[r2SCANh] orthorhombic As3 Ga5 S3 (Pmm2): volume = 22.8 Å³ per atom
[r2SCAN+U] rhombohedral F6 Li1 U1 (R-3): volume = 14.1 Å³ per atom
[r2SCAN] Ta5NiGa3 (P63/mcm): volume = 15.9 Å³ per atom
[r2SCAN] hexagonal lanthanum heptatantalate (P-6c2), without spin polarization: volume = 12.5 Å³ per atom
[r2SCAN] Ti2B2N (R-3m): volume = 8.9 Å³ per atom
[PBEsol] B1 zirconium carbide: volume = 12.7 Å³ per atom [experiment: volume = 12.98 Å³/atom (298 K, diffraction)]
[r2SCAN+rVV10] Zn3Te2Se (Cc): volume = 26.1 Å³ per atom
[r2SCAN+U] orthorhombic Bi1 Ga1 Mn1 O5 (Pbam): volume = 11.5 Å³ per atom
[rev-vdW-DF2] orthorhombic osmium diphosphide (Cmce): volume = 14.5 Å³ per atom [experiment: OsP2 (Pnnm): volume = 14.64 Å³/atom (diffraction)]
[PBEsol] orthorhombic Fe2 Mo2 Si5 V2 (Ibam): volume = 12.4 Å³ per atom
[r2SCAN+rVV10] monoclinic Bi2 In1 K3 S6 (C2/m): volume = 25.8 Å³ per atom
[r2SCAN+U] TiV5O8 (Cm): volume = 10.9 Å³ per atom
[r2SCAN+rVV10] Mg2RhSb (F-43m): volume = 17.7 Å³ per atom
[r2SCAN+D4] monoclinic I17 Li13 (C2): volume = 29.0 Å³ per atom
[rev-vdW-DF2] hexagonal Bi1 S2 Ta1 (P6_3/mmc): volume = 21.1 Å³ per atom
[r2SCAN] tetragonal Al1 Cr2 Si3 (P4mm): volume = 12.1 Å³ per atom
[PBEsol] orthorhombic H4 Li1 Pd3 (Pbam): volume = 8.4 Å³ per atom
[r2SCAN] monoclinic K2 S3 Se1 Sn1 Sr1 (Cc): volume = 28.5 Å³ per atom
[r2SCAN+rVV10] stibnite-type BiSbSe3: volume = 28.1 Å³ per atom
[r2SCAN] Au2Cr3Hf4Si3O24 (P1): volume = 15.5 Å³ per atom
[r2SCAN+rVV10] monoclinic O6 Sb3 Sc1 (P2_1): volume = 16.6 Å³ per atom
[HSE06] monoclinic La1 N2 O4 Sr1 Ta1 Zr1 (P2_1): volume = 13.6 Å³ per atom
[HSE06] trigonal Mg1 Se5 Zn4 (P3m1): volume = 23.8 Å³ per atom
[r2SCAN] trigonal Bi6 Ca1 S4 (P-3m1): volume = 30.3 Å³ per atom